DFT results

TiSiC2 (P3m1)
functional: MACE-MPA-0 (machine-learned potential)
cell volume per atom: 11.9 Å³ per atom

Pt (Cmcm)
functional: SevenNet-0 (machine-learned potential)
cell volume per atom: 15.7 Å³ per atom
measured: Pt (Fm-3m): volume 15.08 Å³/atom (diffraction)

ordered Zn0.25Cd0.75Te (P-43m)
functional: PET-MAD-S 1.6 (machine-learned potential)
cell volume per atom: 33.4 Å³ per atom

ordered In0.25Ga0.75As (Amm2)
functional: PBEsol
cell volume per atom: 24.3 Å³ per atom

Al4Tl4P4Sb3As (P3m1)
functional: PBE
cell volume per atom: 28.2 Å³ per atom

TaMoN2 (tantalum molybdenum nitride) (P3m1)
functional: PBEsol
cell volume per atom: 12.3 Å³ per atom

Cu-Sn compound CuSn4 (Ccce)
functional: PET-OMat-S (machine-learned potential)
cell volume per atom: 25.0 Å³ per atom

Mg3I5Cl (P31m)
functional: r²SCAN+D3(BJ)
cell volume per atom: 32.8 Å³ per atom